MACE-MPA-0 (machine-learned potential) run on Mn-Co-Ni compound MnCo4Ni3 (space group P-4m2, tetragonal) (remark: without LO-TO splitting) finished: top zone-centre optical mode = 242 1/cm
WC run on L10 FePt finished: average DOS within approximately ±0.2 eV of the Fermi level = 0.638 states/eV per atom, Fermi velocity averaged over the Fermi surface = 5.098 10⁵ m/s, spin polarization around the Fermi energy = -33.38 %, maximum spin magnetic moment on a single atom = 2.883 Bohr magnetons; vs expt.: ordered moment 2.8 μB (for Fe, by neutron diffraction, on a bulk sample)
r2SCAN+D3(BJ) run on NbOCl3 (space group P42/mnm, tetragonal), external pressure of 4.5 GPa finished: average electron effective mass = 0.99 mₑ
PBE+D3(BJ) run on PbO (space group P4/nmm), on the lattice of SnO (remark: without LO-TO splitting) finished: top zone-centre optical mode = 478 1/cm
DFT (PBE) run on Ru-Mo compound RuMo4 (space group I4/mmm, tetragonal) finished: atomic volume = 15.7 Å^3/atom
DFT (PBEsol) run on PdSi2 (palladium silicide) (space group I4/mcm, tetragonal) finished: minimum optical phonon frequency ω_min at the Γ point (imaginary modes negative) = 77.76 1/cm
r2SCAN+rVV10 run on BeCl2 (beryllium chloride) (space group P-3m1, trigonal), +1.6% [1-100] uniaxial strain finished: calculated energy gap = 6.39 eV
DFT (LDA) run on Ni-Al compound NiAl (space group R-3m, rhombohedral), same cell size and shape as NiPt finished: average DOS within approximately ±0.2 eV of the Fermi level = 0.500 states/eV per atom, Fermi velocity averaged over the Fermi surface = 5.263 10⁵ m/s, maximum spin magnetic moment on a single atom = 0.000 Bohr magnetons
MACE-MPA-0 (machine-learned potential) run on CeTi2Si2Sb (space group P4mm) finished: atomic volume = 20.4 Å^3/atom
PET-OMAD-S (machine-learned potential) run on CdZn2O3 (space group Cm), +1.5% shear strain between [100] and [010] finished: strain energy = 0.235 meV per atom, shearing stress (τ) = 0.384 GPa
DFT (PBEsol) run on Ca2HfGeO6 (space group P4/mmm, tetragonal) finished: calculated density = 5.888 g/cm³, average nearest-neighbor distance = 2.059 Å, lattice parameter a = 3.964 Å, unit-cell parameter c = 7.668 Å, ⟨dNN⟩ (Hf site, 6-fold coordination) = 2.002 Å
DFT (PBEsol) run on Li4NH (space group I41/a, tetragonal) finished: minimum optical phonon frequency ω_min at the Γ point (imaginary modes negative) = 174.1 1/cm, mean electronic dielectric constant ε∞ = 5.324, long-wavelength index of refraction (isotropic average) = 2.307, refractive index difference ne − no = -0.142
DFT (PBEsol) run on YScInN3 (yttrium scandium indium nitride) (space group C2/m, monoclinic), C2/m configuration, 57% heteroatomic pairs finished: atomic volume = 12.7 Å^3/atom
HSE06@PBE run on Ba2YTaO6 (space group Fm-3m), -1% uniaxial strain along [110] finished: calculated lowest direct bandgap = 5.109 eV; vs expt.: unstrained Ba2YTaO6 (Fm-3m): band gap 4.6 eV (powder, diffuse reflectance)
DFT (PBE) run on Fe-Ni compound Fe2Ni (space group Fd-3m, cubic) finished: calculated energy gap = 0.00 eV
DFT (LDA) run on YScV2Si4S4 (space group I4mm), +1.6% biaxial strain in the (001) plane finished: average DOS within approximately ±0.4 eV of the Fermi level = 0.479 states/eV per atom
PBE+D3(BJ) run on Bi2SSeTe (space group R3m, rhombohedral) finished: atomic volume = 28.8 Å^3/atom
vdW-DF run on InGaSb2 (indium gallium antimonide) (space group P3m1, trigonal) finished: calculated energy gap = 0.00 eV; vs expt.: Ga0.5In0.5Sb (alloy, F-43m): band gap 0.43 eV
MS2 run on ZrSnS4 (zirconium tin sulfide), 2D form finished: conduction band minimum below the vacuum level = 6.17 eV
DFT (r2SCAN) run on LaRhAs (lanthanum rhodium arsenide) (space group I41md, tetragonal), +3% [110] uniaxial strain finished: mean ε_trans = -0.941 %
HSE06+D3(BJ) run on CuTe2Cl, 2D form, +1.2% in-plane biaxial strain finished: conduction band minimum below the vacuum level = 3.98 eV
DFT (PBE) run on Al2PAs (space group R3m) finished: calculated lowest direct bandgap = 2.095 eV
DFT (PBEsol) run on GaAl2As3 (gallium aluminum arsenide) (space group P3m1, trigonal) finished: calculated density = 4.232 g/cm³, average nearest-neighbor distance = 2.454 Å, lattice parameter a = 4.010 Å, unit-cell parameter c = 9.816 Å, ⟨dNN⟩ (As site, 4-fold coordination) = 2.455 Å
DFT (LDA) run on InAlPSb (space group Pmm2, orthorhombic) finished: atomic volume = 26.3 Å^3/atom
BLYP run on MgZnGe2O6 (space group R3) finished: atomic volume = 10.7 Å^3/atom
PET-MAD-S 1.6+D3(BJ) (machine-learned potential) run on In5PAs4 (space group I-4, tetragonal), -3% strain along the [100] axis, no transverse cell relaxation finished: strain energy = 6.643 meV per atom, uniaxial stress (tension positive) = -2.677 GPa
DFT (PBE) run on SiC (space group P3m1), +0.75% biaxial strain in the (0001) plane finished: calculated lowest direct bandgap = 2.855 eV; vs expt.: unstrained SiC (3C, F-43m): smallest direct gap 6.0 eV (298 K)
DFT (PBE) run on Y2O2Se (space group P-3m1), -2% uniaxial strain along [0001] finished: mean ε_trans = 0.556 %
MACE-MPA-0 (machine-learned potential) run on Co-Ni-Ru compound CoNi2Ru (space group Cmmm, orthorhombic) finished: bulk elastic modulus = 235 GPa
PBE+D3(BJ) run on MoSSe (space group P63mc, hexagonal), (0001)-plane biaxial strain: +2.4%, cell clamped out of plane finished: minimum optical phonon frequency ω_min at the Γ point (imaginary modes negative) = 29.55 1/cm
DFT (PBE) run on In4PAs2Sb (space group Amm2, orthorhombic), -1.6% [010] uniaxial strain finished: distance from In to its farthest first-shell neighbor = 2.800 Å, mean ε_trans = 0.432 %
DFT (LDA) run on NiSe (nickel selenide), 2D form, +4% in-plane biaxial strain finished: vacuum work function = 4.69 eV